AlBeNi$_{3}$Si$_{5}$ (space group P3m1) was studied in DFT-r2SCAN, where its V/N equals 12.8 Å^3/atom.
Al$_{2}$ReW$_{2}$ (space group Cmmm) was studied in DFT-r2SCAN, where its V/N equals 15.0 Å^3/atom.
N$_{4}$NbTi$_{3}$ (space group I4/mmm) was studied in DFT-r2SCAN, where its V/N equals 9.8 Å^3/atom.
Within DFT-HSE06, IrVO4 (space group I41md) is found to have a V/N of 10.1 Å^3/atom.
Bi$_{4}$NiRh (space group P2/m) was studied in DFT-r2SCAN, where its V/N equals 24.5 Å^3/atom.
Au$_{3}$Hf$_{4}$Na$_{5}$O$_{12}$ (space group P$\bar{6}$2m) was studied in DFT-r2SCAN, where its V/N equals 13.5 Å^3/atom.
Within DFT-r2SCAN, La$_{2}$Nb$_{3}$Si$_{4}$ (space group Pnma) is found to have a V/N of 19.8 Å^3/atom.
Within DFT-r2SCAN, InPt (space group P2$_{1}$3) (no spin) is found to have a V/N of 18.0 Å^3/atom.
Cs2Ni3C14Bi4 (space group P6/m) was studied in DFT-r2SCAN, where its V/N equals 19.8 Å^3/atom.
La$_{3}$N$_{8}$Th$_{2}$Ti$_{2}$ (space group C2/m) was studied in DFT-r2SCAN, where its V/N equals 15.4 Å^3/atom.
Experimentally, Ba4OSb2 (I4/mmm) has a volume of 33.55 Å³/atom (diffraction). Within DFT-r2SCAN, Ba$_{4}$OSb$_{2}$ (space group P4/nmm) is found to have a V/N of 38.6 Å^3/atom.
Experimentally, AgAsS2 (R-3) has a volume of 21.44 Å³/atom (diffraction). Within r²SCAN+rVV10, AgAsS2 (space group R-3) is found to have a V/N of 21.2 Å^3/atom.
Within DFT-r2SCAN, Ca$_{2}$FMgO$_{5}$Ta (space group Pc) is found to have a V/N of 12.0 Å^3/atom.
B$_{16}$Bi$_{7}$Hf$_{12}$K (space group Pm) was studied in r²SCAN+rVV10, where its V/N equals 16.2 Å^3/atom.
As measured, PbF2 (Fm-3m) has a volume of 18.02 Å³/atom (diffraction). Within r²SCAN+rVV10, fluorite-type lead difluoride is found to have a V/N of 17.1 Å^3/atom.
Within DFT-r2SCAN, AlMgO$_{4}$V (space group Imma) is found to have a V/N of 10.1 Å^3/atom.
Within r²SCAN+rVV10, Cs$_{2}$HgSe$_{4}$Sn (space group C2/c) is found to have a V/N of 35.5 Å^3/atom.
C$_{9}$Sc$_{3}$Zr$_{7}$ (space group P1) was studied in DFT-r2SCAN, where its V/N equals 13.8 Å^3/atom.
Within DFT-r2SCAN, Ga$_{3}$Ni$_{3}$Sn (space group P$\bar{3}$m1) is found to have a V/N of 14.9 Å^3/atom.
In the lab, MgPt3 (P4/mmm) shows a volume of 14.00 Å³/atom (diffraction). Within r²SCAN+rVV10, Cu3Au-type MgPt$_{3}$ is found to have a V/N of 15.0 Å^3/atom.
Experimentally, AgAlO2 (P63/mmc) has a volume of 11.09 Å³/atom (diffraction). Within DFT-HSE06, delafossite silver aluminum oxide (space group R$\bar{3}$m) is found to have a V/N of 11.0 Å^3/atom.
Within DFT-r2SCAN, Ca$_{2}$Li$_{2}$MgSn$_{2}$Te$_{6}$ (space group R3m) is found to have a V/N of 29.4 Å^3/atom.
Y3Ni25 (space group P-3m1) was studied in DFT-r2SCAN, where its V/N equals 12.4 Å^3/atom.
Ba$_{2}$Cu$_{2}$LaO$_{9}$Ta (space group P4/mmm) was studied in DFT-r2SCAN, where its V/N equals 12.6 Å^3/atom.
AlFe$_{3}$Zr$_{2}$ (space group P6$_{3}$/mmc) was studied in DFT-r2SCAN, where its V/N equals 15.3 Å^3/atom.
CaGaOSb (space group R3m) was studied in r²SCAN+rVV10, where its V/N equals 21.4 Å^3/atom.
Al$_{5}$Ba$_{2}$LiMg$_{2}$N$_{8}$ (space group P4$_{2}$/m) was studied in DFT-HSE06, where its V/N equals 12.4 Å^3/atom.
Within DFT-r2SCAN, CuPd7O12 (space group P2/m) is found to have a V/N of 11.2 Å^3/atom.
In the lab, In2O3 (R-3c) shows a volume of 12.61 Å³/atom (diffraction). Within DFT-HSE06, corundum-type In2O3 (space group R-3c) is found to have a V/N of 12.7 Å^3/atom.
Within r²SCAN+rVV10, F$_{2}$Ga$_{8}$O$_{11}$ (space group C2/m) is found to have a V/N of 10.5 Å^3/atom.
Within DFT-r2SCAN, IrPb$_{4}$Pt$_{3}$ (space group P2$_{1}$/m) is found to have a V/N of 21.9 Å^3/atom.
Within DFT-r2SCAN, As$_{18}$InSi$_{54}$ (space group P$\bar{3}$m1) is found to have a V/N of 22.9 Å^3/atom.